wurtzite AlN by HSE06 -> calculated E_g^dir 5.62 eV, density 3.28 g/cm^3, energy relative to competing phases -1506 meV/atom [experimental value: band gap = 6.28 eV (wurtzite, 300 K), density = 3.3 g/cm³ (wurtzite, 298 K)]
SrCl₂ (strontium chloride) (P4₂/mnm) by HSE06 -> calculated E_g^dir 6.63 eV [experimental value: SrCl2 (Fm-3m): band gap = 7.5 eV (Cl K and L2)]
NaLiS (sodium lithium sulfide) (P4/nmm) by r²SCANh -> calculated E_g^dir 4.47 eV, density 1.98 g/cm^3, energy relative to competing phases -11 meV/atom
Na2CdOF2 (I4/mmm) by HSE06 -> calculated E_g^dir 4.18 eV, calculated E_g (with SOC) 2.02 eV
Sr₃WP₄ (strontium tungsten phosphide) (R3c) by r²SCAN -> calculated E_g^dir 0.87 eV
spinel S₄Sc₂Zn by HSE06 -> calculated E_g^dir 1.57 eV [experimental value: band gap = 2.07 eV (powder, diffuse reflectance)]
Ba₆CeO₈ (barium cerium oxide) (Fm-3m) by HSE06 -> calculated E_g^dir 4.20 eV, density 5.62 g/cm^3, energy relative to competing phases 10 meV/atom
AgNiPS₄ (C2/m) by r²SCAN+rVV10 -> calculated E_g^dir 1.05 eV
PtBe₂B₂ (platinum beryllium boride) (Aea2) by HSE06 -> calculated E_g^dir 1.92 eV, calculated E_g (with SOC) 1.64 eV
Cs10MoAs14O2S2I2 (P1) by r²SCAN -> calculated E_g^dir 0.99 eV, calculated E_g (with SOC) 0.93 eV
Y₂VTe₅ (yttrium vanadium telluride) (C2/m) by r²SCAN+rVV10 -> calculated E_g^dir 0.73 eV
TiO₂ (titanium oxide) (C2) by HSE06 -> calculated E_g^dir 4.50 eV [experimental value: TiO2 (anatase, I41/amd): smallest direct gap = 3.5 eV]
FH₆MnO₁₁Zn₅ (P3m1) by HSE06 -> calculated E_g^dir 1.22 eV
MgV₂O₃ (magnesium vanadium oxide) (Immm) by r²SCAN+U -> calculated E_g^dir 2.79 eV
NiZrN₂ (nickel zirconium nitride) (Cmcm) by r²SCAN -> calculated E_g^dir 0.41 eV
ZnSO3·5H2O (P1) by HSE06 -> calculated E_g^dir 6.32 eV
SrCaScRuO6 (P21) by HSE06 -> calculated E_g^dir 2.39 eV
Mg₂Cr₃MoTe₈ (magnesium chromium molybdenum telluride) (R-3m) by HSE06 -> calculated E_g^dir 1.23 eV
ScAsTe (Pnma) by r²SCAN+rVV10 -> calculated E_g^dir 0.38 eV
MgCdZnO₃ (magnesium cadmium zinc oxide) (P4/nmm) by r²SCAN -> calculated E_g^dir 2.37 eV
Cr₃F₂O₆Os (P2) by HSE06 -> calculated E_g^dir 1.90 eV
VMoO3 (R3c) by r²SCAN+U -> calculated E_g^dir 1.50 eV
defect chalcopyrite Ga₂S₄Zn (I-4) by HSE06 -> calculated E_g^dir 3.55 eV
Sc₂GaTiO₆ (scandium gallium titanium oxide) (R3) by r²SCAN+U -> calculated E_g^dir 1.34 eV
Be2TeSe (Pmm2) by r²SCAN+rVV10 -> calculated E_g^dir 1.90 eV
Ni3SnO5 (Pca21) by r²SCAN+U+rVV10 -> calculated E_g^dir 1.25 eV
Y₂ZnNiSe₅ (yttrium zinc nickel selenide) (Cmc2₁) by r²SCAN+rVV10 -> calculated E_g^dir 1.16 eV
Mg2AlCr3O6(CO3)2 (R3) by r²SCAN -> calculated E_g^dir 2.73 eV
NiZr₂O₅ (nickel zirconium oxide) (Cmcm) by r²SCAN+U -> calculated E_g^dir 3.92 eV
Cr₂O₄Si (Fddd) by HSE06 -> calculated E_g^dir 3.98 eV, density 4.17 g/cm^3, energy relative to competing phases 49 meV/atom
O₈SSc₂Se₂Zr₄ (P3m1) by HSE06 -> calculated E_g^dir 2.31 eV, calculated E_g (with SOC) 2.00 eV
BaTe (barium telluride) (Cmcm) by HSE06 -> calculated E_g^dir 1.98 eV